Simulation summary

Calculations on Cd6S5Te (R3, No. 146) with Stillinger-Weber (force field) yield a cell volume per atom of 26 Å³/atom.
With r²SCAN, we obtain for Ca4RhSn3 (Pmm2, No. 25) a cell volume per atom of 29 Å³/atom.
Experiment gives unstrained PuRh3 (Pm-3m) a volume of 16.51 Å³/atom (diffraction). With PBEsol, we obtain for PuRh3 (Pm-3m, No. 221) ((111) biaxial strain, ε = +1.2%) a cell volume per atom of 15 Å³/atom.
Calculations on CdAs2S4 (R-3m, No. 166) with r2SCAN+D3(BJ) yield a cell volume per atom of 20 Å³/atom.
With r²SCAN, we obtain for Nb2Co3Cu (R-3m, No. 166) a cell volume per atom of 13 Å³/atom.
Calculations on LaMnGe (Pmmn) (spins parallel) with AM05 yield a cell volume per atom of 21 Å³/atom.
Calculations on YPd2Sb (Fm-3m, No. 225) with HSE06 yield a cell volume per atom of 19 Å³/atom.
Calculations on U2N2S (P-3m1) with PBEsol yield a cell volume per atom of 15 Å³/atom.
Calculations on Y3TiCo8 (R3m, No. 160) (at 2.5 GPa) with PET-OMat-S (machine-learned potential) yield a cell volume per atom of 14 Å³/atom.
Calculations on NaAgGaAlO4 (C2, No. 5) with SevenNet-l3i5 (machine-learned potential) yield a cell volume per atom of 13 Å³/atom.
With PBEsol, we obtain for PbGe4SiN8 (I-4, No. 82) (uniaxial strain ε = -1.6% along [001]) a cell volume per atom of 12 Å³/atom.
Calculations on MgMo5S8 (F-43m, No. 216) with GFN1-xTB (tight binding) yield a cell volume per atom of 20 Å³/atom.
Calculations on RbPtO6I (P-31c, No. 163) with r²SCAN yield a cell volume per atom of 17 Å³/atom.
With r²SCAN, we obtain for Ag3Pd5 (Imm2) a cell volume per atom of 16 Å³/atom.
Calculations on Mg3CdGeO6 (R3m, No. 160) with PBEsol yield a cell volume per atom of 12 Å³/atom.
In experiments on C24H28N2O4 (C2/c) at ambient pressure, the volume is 9.47 Å³/atom (173 K, diffraction). With r2SCAN+rVV10, we obtain for C24H28N2O4 (C2/c, No. 15) (at 3 GPa) a cell volume per atom of 8 Å³/atom.